Simulation summary

DFT-HSE06 run on Ag4As2O5 (space group Pnna) finished: net moment = 0.00 μB per atom
DFT-r2SCAN run on Sc5Sn (space group Cmcm) finished: net moment = 0.43 μB per atom
r2SCAN+rVV10 run on TlAsTe2 (space group R3m) finished: net moment = 0.00 μB per atom
r2SCAN+rVV10 run on CsLuZnS3 (space group Cmcm) finished: net moment = 0.00 μB per atom
DFT-r2SCAN run on TmTi2Pd9 (space group P4/mmm) (remark: 4f moments left out) finished: net moment = 0.00 μB per atom
DFT-PBEsol run on Zn8Ga15WO32 (space group R-3m) (remark: the magnetic order is undecided) finished: net moment = 0.05 μB per atom
DFT-HSE06 run on CaMg28ZnCr2O32 (space group Fmmm) (remark: the magnetic order is undecided) finished: net moment = 0.00 μB per atom
DFT-r2SCAN run on ScMgAl2 (space group P4/mmm) finished: net moment = 0.00 μB per atom
DFT-r2SCAN run on CaNi5B2 (space group Immm) finished: net moment = 0.00 μB per atom
r2SCAN+rVV10 run on AgCuCdSnSe4 (space group I-4) finished: net moment = 0.00 μB per atom
r2SCAN+rVV10 run on spinel CdSc2S4 finished: net moment = 0.00 μB per atom
DFT-r2SCAN run on Nb12Al3C8 (space group P6_3/mcm) finished: net moment = 0.00 μB per atom
DFT-HSE06 run on Ti4SnO10 (space group P-1) finished: net moment = 0.00 μB per atom
DFT-HSE06 run on CaO3 (space group Aea2) finished: net moment = 0.00 μB per atom
PBE0 run on Ca7Mg4VO12 (space group P3m1) finished: net moment = 0.00 μB per atom
DFT-PBEsol run on Sr2NiScPO3 (space group P4/nmm) finished: net moment = 0.00 μB per atom
DFT-r2SCAN run on PrTcAl (space group Imma) (remark: 4f moments left out) finished: net moment = 0.00 μB per atom
DFT-r2SCAN run on TbHf15Ti16Al16 (space group P-3m1) (remark: 4f moments left out) finished: net moment = 0.00 μB per atom
DFT-r2SCAN run on CrNi12Zn3 (space group P4/mmm) finished: net moment = 0.16 μB per atom
DFT-r2SCAN run on Zr5TaSi4 (space group P4/m) finished: net moment = 0.00 μB per atom
DFT-r2SCAN run on melilite-type Y2Be2SiO7 finished: net moment = 0.00 μB per atom
DFT-r2SCAN run on Ti3Al2 (space group R-3m) finished: net moment = 0.30 μB per atom
BEEF-vdW run on Y2Rh3Al9 (space group Cmcm) finished: net moment = 0.00 μB per atom
r2SCAN+rVV10 run on ZrCuSiAs (space group P4/nmm) finished: net moment = 0.00 μB per atom
DFT-HSE06 run on Sr7CoMn4Sb4O24 (space group P1) finished: net moment = 0.33 μB per atom
HSEsol run on ordered Cd0.5Zn0.5Se (space group P-4m2) finished: net moment = 0.00 μB per atom
r2SCAN+rVV10 run on L10 CoPt finished: net moment = 1.23 μB per atom [experimental value: net moment 1.2 μB/atom]
DFT-r2SCAN run on CdAsP (space group Pna2_1) finished: net moment = 0.00 μB per atom
DFT-r2SCAN run on CaHfRh4Si4 (space group P4/mmm) finished: net moment = 0.00 μB per atom
DFT-r2SCAN run on V20FeSi4C7 (space group Cmm2) (remark: the magnetic order is undecided) finished: net moment = 0.05 μB per atom
r2SCAN+U run on La2FeAlO6 (space group R-3) finished: net moment = 0.00 μB per atom
DFT-r2SCAN run on KMnAs (space group P4/nmm) finished: net moment = 0.00 μB per atom